First-principles data

cubic Mg2Si [Fm-3m, cubic] / r2SCAN / highest Γ-point phonon frequency without LO–TO splitting 283 cm^-1 / wavenumber of the most intense infrared absorption band 283 cm^-1 / ratio of strongest-line to total infrared intensity (I_max/I_tot) 100 % / band strength A of the most intense infrared absorption 2128 km/mol per formula unit / total integrated infrared absorption intensity per unit volume 33.39 km/mol per Å³ [lab value: highest zone-centre phonon 266.9 cm⁻¹ (300 K, infrared-active TO mode)]
tetragonal Lu5YCu4 [P4/m, tetragonal] / r2SCAN / highest Γ-point phonon frequency without LO–TO splitting 146 cm^-1 / minimum optical vibrational frequency 37 cm^-1 / frequency of Y vibrating in phase with its periodic images 98 cm^-1
monoclinic RbGaBr3 [P21/c, monoclinic] / r²SCAN+rVV10 / highest Γ-point phonon frequency without LO–TO splitting 314 cm^-1 / frequency of the most intense Raman mode in the 120–400 cm⁻¹ range 166 cm^-1 / absolute Raman efficiency of the dominant line in the 120–400 cm⁻¹ window 342.1 10⁻⁹ per cm and steradian / total Raman dS/dΩ (non-LO modes, 120–400 cm⁻¹) 384.7 10⁻⁹ per cm and steradian / integrated intensity of the strongest Raman peak between 120 and 400 cm⁻¹ relative to the whole spectrum 40 %
fergusonite YNbO4 [C2/c, monoclinic] / r2SCAN / highest Γ-point phonon frequency without LO–TO splitting 811 cm^-1 / frequency of the most intense Raman mode in the 120–400 cm⁻¹ range 325 cm^-1 / absolute Raman efficiency of the dominant line in the 120–400 cm⁻¹ window 264.1 10⁻⁹ per cm and steradian / total Raman dS/dΩ (non-LO modes, 120–400 cm⁻¹) 749.5 10⁻⁹ per cm and steradian / integrated intensity of the strongest Raman peak between 120 and 400 cm⁻¹ relative to the whole spectrum 21 % [lab value: highest zone-centre phonon 832 cm⁻¹ (M fergusonite (monoclinic), Raman-active modes only, Raman spectroscopy)]
cubic LiRaF3 [Pm-3m, cubic] / r²SCAN+rVV10 / highest Γ-point phonon frequency without LO–TO splitting 349 cm^-1 / wavenumber of the most intense infrared absorption band 349 cm^-1 / ratio of strongest-line to total infrared intensity (I_max/I_tot) 54 % / band strength A of the most intense infrared absorption 745 km/mol per formula unit / total integrated infrared absorption intensity per unit volume 20.69 km/mol per Å³
monoclinic RbGeCl2F [P21/m, monoclinic] / r²SCAN+rVV10 / highest Γ-point phonon frequency without LO–TO splitting 540 cm^-1 / frequency of the most intense Raman mode in the 120–400 cm⁻¹ range 289 cm^-1 / absolute Raman efficiency of the dominant line in the 120–400 cm⁻¹ window 101.8 10⁻⁹ per cm and steradian / total Raman dS/dΩ (non-LO modes, 120–400 cm⁻¹) 213.6 10⁻⁹ per cm and steradian / integrated intensity of the strongest Raman peak between 120 and 400 cm⁻¹ relative to the whole spectrum 27 %
orthorhombic SiS2 [Ibam] / r²SCAN+D3 / highest Γ-point phonon frequency without LO–TO splitting 626 cm^-1 / Raman shift of the most intense peak 435 cm^-1 / differential Raman cross-section per unit volume of the most intense peak above 50 cm⁻¹ 642.2 10⁻⁹ per cm and steradian / area fraction of the most intense Raman band among all bands above 50 cm⁻¹ (excluding longitudinal modes) 51 % / differential Raman cross-section per unit volume summed over all non-LO lines above 50 cm⁻¹ 1257.9 10⁻⁹ per cm and steradian [lab value: highest zone-centre phonon 630 cm⁻¹ (bulk chain structure of edge-sharing tetrahedra, Raman)]
Ca2Pd2CuGe3 [Amm2] / r2SCAN / highest Γ-point phonon frequency without LO–TO splitting 262 cm^-1 / minimum optical vibrational frequency 74 cm^-1 / frequency of Ca vibrating in phase with its periodic images 153 cm^-1